Calculated properties

palladium diphosphide (PdP2) in C2/c | PET-OMat-S (machine-learned potential) | formation energy per atom: -0.45 eV atom⁻¹
low quartz (silica) | MACE-MPA-0+D3(BJ) (machine-learned potential) | formation energy per atom: -3.00 eV atom⁻¹; vs experiment: formation enthalpy -910.86 kJ/mol (trigonal, 298 K)
La3Ag2Au2Sn4 in Imm2 | PET-MAD-S 1.6 (machine-learned potential) | formation energy per atom: -0.71 eV atom⁻¹
MgCd2Zn3O6 in Cm | GGA-PBEsol | formation energy per atom: -1.48 eV atom⁻¹
AlInCu2O4 in C2/m | DFT-LDA | formation energy per atom: -1.82 eV atom⁻¹
Ti4CaSrBa2O12 in I4/mmm | GGA-PBEsol | formation energy per atom: -3.19 eV atom⁻¹
L12 Au3Pd in Pm-3m | PET-OMAD-S (machine-learned potential) | formation energy per atom: -0.08 eV atom⁻¹; vs experiment: Au3Pd (alloy, Fm-3m): formation enthalpy -32 kJ/mol (298 K, direct reaction calorimetry)
CaAgP in P-62m | GGA-PBE | formation energy per atom: -0.78 eV atom⁻¹
Cs2SBr3I3 in R3m | SevenNet-l3i5+D3(BJ) (machine-learned potential) | formation energy per atom: -1.05 eV atom⁻¹
germanium disulfide (GeS2) in Fdd2 | DFT-LDA (remark: doubtful: it includes the strain energy of another functional's geometry) | formation energy per atom: -0.40 eV atom⁻¹; vs experiment: GeS2 (P21/c): formation enthalpy -125 kJ/mol (at 298 K, by fluorine bomb calorimetry)
Al3In2As4P in Imm2 | PBE+D3 (remark: doubtful: it includes the strain energy of another functional's geometry) | formation energy per atom: -0.41 eV atom⁻¹
ordered Sn0.5Ge0.5Se2 in P2/m | SevenNet-l3i5 (machine-learned potential) (remark: doubtful: it includes the strain energy of another functional's geometry) | formation energy per atom: -0.21 eV atom⁻¹